DFT results

According to GGA-PBEsol, TiGe in Pnma has an average volume per atom of 15.6 Å³/atom.
At the r²SCAN level, Ti6Fe7Al16 in Fm-3m shows an average volume per atom of 14.4 Å³/atom.
At the r²SCAN level, Li$_{2}$GeN$_{2}$ in P2$_{1}$/c shows an average volume per atom of 10.0 Å³/atom.
At the r²SCAN level, Ni$_{5}$Co$_{2}$Hf$_{2}$ in C2/m shows an average volume per atom of 12.6 Å³/atom.
According to r²SCAN, PtRb$_{2}$As$_{2}$ in Cmcm has an average volume per atom of 31.0 Å³/atom.
According to r2SCAN+U, Hg2WO4 in C2/c has an average volume per atom of 16.4 Å³/atom.
According to HSEsol, BeSnSb2 in I-42d has an average volume per atom of 27.2 Å³/atom.
At the vdW-DF-cx level, Al$_{2}$Sb$_{2}$Te$_{5}$ in P$\bar{3}$m1 shows an average volume per atom of 28.3 Å³/atom.
According to r²SCAN, Ba2InOsO6 in Fm-3m has an average volume per atom of 14.0 Å³/atom.
At the r²SCAN level, NiFeP in P$\bar{6}$2m shows an average volume per atom of 11.2 Å³/atom.
In the lab, Ba3SiS5 (Pnma) shows a volume of 27.44 Å³/atom (diffraction). According to r²SCAN, Ba$_{3}$SiS$_{5}$ in Pnma has an average volume per atom of 27.4 Å³/atom.
When TiBa2S4 (Pnma) is measured, the volume is 27.27 Å³/atom (diffraction). At the r2SCAN+rVV10 level, TiBa$_{2}$S$_{4}$ in Pnma shows an average volume per atom of 27.2 Å³/atom.
Measurements on Tl4GeS4 (Cc) find a volume of 27.51 Å³/atom (diffraction). At the r²SCAN level, Tl$_{4}$GeS$_{4}$ in Cc shows an average volume per atom of 28.7 Å³/atom.
When Ti3Al (P63/mmc) is measured, the volume is 16.72 Å³/atom (300 K, diffraction). At the r²SCAN level, trititanium aluminide in P6$_{3}$/mmc shows an average volume per atom of 16.6 Å³/atom.
According to r²SCAN, Al$_{3}$TiC$_{3}$ in P6$_{3}$/mmc has an average volume per atom of 10.9 Å³/atom.
In experiments on Pb3GeO5 (P21), the volume is 16.69 Å³/atom (diffraction). At the HSEsol level, Pb3GeO5 in P21 shows an average volume per atom of 16.8 Å³/atom.
Experiment gives Na4Mg(SCN)6 (P-31c) a volume of 19.66 Å³/atom (diffraction). According to r²SCAN, Na4Mg(SCN)6 in P-31c has an average volume per atom of 19.3 Å³/atom.
At the r²SCAN level, MgPd8Sn2 in Immm shows an average volume per atom of 16.5 Å³/atom.
At the r²SCAN level, double perovskite NbScBa$_{2}$O$_{6}$ in Fm$\bar{3}$m shows an average volume per atom of 14.0 Å³/atom.
According to r2SCAN+rVV10, Er4RhTe3 in #13 has an average volume per atom of 27.5 Å³/atom.
At the r²SCAN level, ZrTi2N3 in Immm shows an average volume per atom of 10.4 Å³/atom.
According to r²SCAN, Sr$_{2}$H$_{2}$ICl in P4mm has an average volume per atom of 23.3 Å³/atom.
At the r²SCAN level, AlBe$_{4}$Cu in F$\bar{4}$3m shows an average volume per atom of 9.5 Å³/atom.
At the r2SCAN+U level, CrAlF$_{5}$ in Immm shows an average volume per atom of 12.0 Å³/atom.